Calculated properties

compound & space group & system & functional & remark & result & experiment \\
\hline
hexagonal Mo₃NaS₃(0001) surface & No. 176 & t_film = 6.6 Å & DFT (LDA) & doubtful: it includes the strain energy of another functional's geometry & E_surf 1.27 J/m^2 & - \\
orthorhombic GeSc₂Se₂S₂ & No. 44 & - & DFT-PBE & - & density 4.053 g/cm3; ⟨d_NN⟩ 2.576 Å; a-axis lattice constant 5.386 Å; b 5.409 Å; c 10.82 Å; mean interatomic distance between selenium and its 4 nearest neighbouring atoms 2.742 Å & - \\
Mo4S5Se3 & Pm & - & HSE06@PBE & - & calculated band gap E_g 1.11 eV & - \\
hexagonal ZrHfN₂ & No. 187 & - & DFT (LDA) & without LO-TO splitting & highest phonon wavenumber at q = 0 (without LO–TO splitting) 673 1/cm & - \\
MgHgS2 & R3m & - & DFT-PBE & - & C13 35.00 GPa; C33 84.74 GPa; C44 14.98 GPa & - \\
hexagonal GaTi₂ & No. 194 & - & LDA (VWN) & - & density of states N(E) averaged over approximately E_F ± 0.2 eV 1.202 states/eV per atom & - \\
TiMoN2 & P-3m1 & (10-10) surface, 9.8 Å film & DFT-PBEsol & - & ⟨d_NN⟩ 2.076 Å; extent of the slab's atomic coordinates along the surface normal 8.601 Å; minimum interatomic distance 1.970 Å & - \\
orthorhombic FeKCl₃(001) surface & No. 62 & t_film = 14.2 Å & MACE-MPA-0 (machine-learned potential) & - & E_surf 0.22 J/m^2 & - \\
vanadium trichloride & - & 2D slab & DFT-HSE06 & - & electron affinity χ 5.05 eV & - \\
rhombohedral Al₃InO₆ & No. 146 & Ga_Al center (site 1 of 3), on 1 of 12 sublattice sites & DFT-PBE & - & calculated maximum bandgap in the neighbourhood of the Fermi energy 3.371 eV; calculated energy gap between occupied and unoccupied states 3.371 eV & - \\
tetragonal Al₂SbAs & No. 115 & - & DFT-PBEsol & - & Hill-averaged shear modulus G_H 33.21 GPa; Young's modulus E in the Hill approximation 84.48 GPa; enthalpy of mixing ΔH_mix from the F-43m end members AlSb and AlAs 33.42 meV per atom & - \\
wurtzite cadmium(II) selenide(10-10) surface & - & t_film = 3.7 Å & DFT (LDA) & - & E_surf 0.35 J/m^2 & - \\
β-trigermanium tetranitride & - & neutral Nᵢ center, 28-atom supercell & PBE+D3 & - & total magnetization of the cell 1 μ_B; largest atomic spin magnetic moment 0.786 μ_B & - \\
wurtzite germanium carbide & - & - & HSE06@PBE & - & calculated band gap E_g 3.23 eV & - \\
tetragonal ZnAgZrC₂(100) surface & No. 119 & t_film = 8.1 Å & revPBE & - & density of states N(E) averaged over approximately E_F ± 0.2 eV 0.289 states/eV per atom & - \\
orthorhombic SnCs₂Br₃Cl₃ & No. 42 & - & DFT-PBEsol & - & bulk modulus B_0 11 GPa & - \\
triclinic SiGe & No. 1 & neutral V_Si center (site 4 of 6), 24-atom supercell & DFT-HSE06 & - & total magnetization of the cell 0.000 μ_B; largest atomic spin magnetic moment 0.000 μ_B & - \\
alpha-germanium(II) sulfide & - & - & DFT (LDA) & doubtful & direction-averaged hole mass m_h (harmonic mean) 0.497 m_0 & hole mass 2.44 m_e (orthorhombic layered, along c, 77 K, ARPES) \\
monoclinic Ge₂Si₃ & No. 12 & - & PW91 & doubtful: it includes the strain energy of another functional's geometry & ΔH_f 0.02 eV/atom & - \\
rhombohedral NbCu₃SeS₃ & No. 160 & - & DFT-PBE & - & longitudinal wave speed c_L in a polycrystal 4.028 km/s; speed of sound (shear waves, polycrystal) 2.375 km/s; θ_D^el 280.6 K & - \\
monoclinic SnSSe & No. 6 & - & PBE+D3(BJ) & - & V/N 24.0 Å³/atom & - \\
bcc elemental thallium(111) surface & - & t_film = 12.6 Å & DFT-PBEsol & - & calculated band gap E_g 0.00 eV & bulk Tl (hexagonal): band gap 0 eV (metallic, no gap) \\
rhombohedral Pt₄Y₃ & No. 148 & Ag_Pt center (site 1 of 3), on 1 of 16 sublattice sites & DFT-PBEsol & - & density of states N(E) averaged over approximately E_F ± 0.4 eV 0.466 states/eV per atom & - \\
orthorhombic PtSi & Pnma & (001) surface, 5.9 Å film & DFT-PBE & - & density of states N(E) averaged over approximately E_F ± 0.2 eV 0.518 states/eV per atom & - \\